Compound, Case, observed, Theory, Calculated smallest direct gap [eV]
wurtzite-stannite Cu2CdSiS4, under an applied pressure of 2.5 GPa, "Cu2CdSiS4 (Pmn21) at ambient pressure: band gap 2.52 eV (powder, UV/Vis/NIR diffuse reflectance)", HSE06, 2.454